Calculated properties

crystal, space group, system, method, result, lab value
Cu, Fm-3m, -, DFT-PBEsol, bulk modulus B_0 170 GPa, bulk modulus = 137 GPa (300 K)
orthorhombic ordered Ge0.5Si0.5O2, Cmmm, +1% (001) biaxial strain, HSE03, calculated bandgap energy 4.54 eV, -
tetragonal ordered PdGe0.5Si0.5, P4/mmm, under 8 GPa, LDA (VWN), mean density of states in a window of roughly ±0.2 eV centred on E_F 0.463 states/eV per atom; mean Fermi speed 7.014 10⁵ m/s, -
orthorhombic C1 N2 Nb2 Ti1, Imm2, "under uniaxial strain of +2.25% in the [001] direction, other dimensions fixed", DFT-PBE, mean density of states in a window of roughly ±0.2 eV centred on E_F 0.349 states/eV per atom, -
cuprite Cu2O, -, +1.5% uniaxial deformation along [111], DFT-PBEsol, unit cell dimension a 4.249 angstrom; density 6.197 g/cm³; average nearest-neighbour interatomic distance 1.840 angstrom; smallest first-neighbour distance of copper 1.840 angstrom; largest Cu–ligand distance in the first coordination shell 1.841 angstrom; mean transverse strain ε_trans -0.750 %, "unstrained Cu2O (cubic cuprite, Pn-3m): a = 4.267 Å (powder X-ray diffraction); unstrained Cu2O (cuprite, Pn-3m): density = 6.14 g/cm³ (from specific gravity)"
Ge7Si, P3m1, -0.5% biaxial strain in the (0001) plane, DFT-PBE, unit cell dimension a 4.023 angstrom; unit-cell edge length c 13.28 angstrom; density 4.787 g/cm³; average nearest-neighbour interatomic distance 2.459 angstrom; smallest first-neighbour distance of germanium 2.425 angstrom; largest Ge–ligand distance in the first coordination shell 2.513 angstrom, -
orthorhombic N2 W1 Zr1, Imm2, -, DFT-PBE, formation energy from the elements -0.95 eV per atom, -
PtCo3Ge2Si2, Pm, at 3 GPa, DFT-r2SCAN, largest Pt–ligand distance in the first coordination shell 2.898 angstrom; relative volume change -1.558 %, -